compound	symmetry	measured	functional	result
B2 RuGa	Pm-3m	a = 3.01 Å (diffraction)	B3LYP	length of lattice vector a 3.038 Å
bismuth oxyselenide	I4/mmm	a = 3.88, c = 12.16 Å (tetragonal layered)	SCAN	length of lattice vector a 3.889 Å; cell parameter along the c axis 12.280 Å